Calculated properties

## wurtzite boron monophosphide (P63mc), under an applied pressure of 8 GPa
PET-OMAD-S (machine-learned potential) results
elastic constant C44: 118.7 GPa
Poisson's ratio (Hill average): 0.208
longitudinal speed of sound in a polycrystal: 10.98 km/s
transverse speed of sound in a polycrystal: 6.672 km/s
elastic Debye temperature: 985.3 K
experiment: BP (F-43m) at ambient pressure: Poisson's ratio 0.15 (polycrystal, derived from nanoindentation modulus and X-ray bulk modulus); BP (adamantine, F-43m) at ambient pressure: Debye temperature 975 K (single crystal)

## KYS2 (R-3m)
PBEsol results
calculated smallest direct gap: 2.878 eV

## GaBAs2 (R3m), (0001) biaxial strain, ε = -0.75%
MACE-MPA-0+D3(BJ) (machine-learned potential) results
volume: 17.9 Å³ per atom

## chalcopyrite copper indium ditelluride
LDA results
formation energy: -0.21 eV per atom
experiment: formation enthalpy -107.1 kJ/mol

## Hf2TaC2N (P-3m1)
SevenNet-l3i5 (machine-learned potential) results
shear modulus (Hill average): 138.5 GPa
Young's modulus (Hill average): 354.4 GPa
elastic constant C11: 443.2 GPa
elastic constant C12: 176.8 GPa
elastic constant C13: 183.3 GPa
elastic constant C33: 439.3 GPa

## layered hexagonal MgMoN2, (0001) biaxial strain, ε = -1%
PBEsol results
strain normal to the (0001) plane: 0.358 %

## InGa3Sb4 (P-4m2)
PET-OMAD-S (machine-learned potential) results
shear modulus (Hill average): 23.53 GPa
Young's modulus (Hill average): 60.30 GPa
elastic constant C11: 82.86 GPa
elastic constant C12: 19.39 GPa
elastic constant C13: 35.63 GPa
elastic constant C33: 66.82 GPa

## tetragonal perovskite lead titanium oxide, under an applied pressure of 5 GPa
GW (G₀W₀@PBEsol) results
calculated band gap: 3.30 eV